- alpha-titanium (space group P6_3/mmc, hexagonal), under uniaxial strain of -1% in the [11-20] direction: MEAM (force field) volume per atom 17.5 Å3/atom; vs measured: unstrained Ti (P63/mmc): volume = 17.66 Å³/atom (diffraction)
- LiHfPtIn (space group F-43m, cubic): HSE06 volume per atom 16.8 Å3/atom
- Zr5Ni3 (space group P4/mmm): PBEsol volume per atom 17.5 Å3/atom
- MgHg5S2Te4 (space group P3m1, trigonal), at 6 GPa: LDA volume per atom 27.4 Å3/atom
- KMgCuSe2 (space group P2/c): r2SCAN+SOC volume per atom 26.4 Å3/atom
- Ca2Cu2AsSb (space group P-6m2, hexagonal): r2SCAN+SOC volume per atom 21.6 Å3/atom
- zinc tin phosphide (ZnSnP2) (space group P-4m2, tetragonal), (001) biaxial strain, ε = +2%: vdW-DF3-opt1 volume per atom 22.8 Å3/atom
- silicon carbide (SiC) (space group Cmmm, orthorhombic), (001) biaxial strain, ε = +0.8%: GFN1-xTB (tight binding) volume per atom 15.5 Å3/atom; vs measured: unstrained SiC (R3m): volume = 10.33 Å³/atom (diffraction)
- scheelite hafnium germanate: PBEsol volume per atom 10.2 Å3/atom; vs measured: volume = 10.34 Å³/atom (diffraction)
- GaAl3P3As (space group Amm2, orthorhombic): r2SCAN volume per atom 21.1 Å3/atom
- PbClI (space group Pnma, orthorhombic): rVV10 volume per atom 31.1 Å3/atom
- Ca2LaTaO6 (space group C2/m, monoclinic): vdW-DF2 volume per atom 15.2 Å3/atom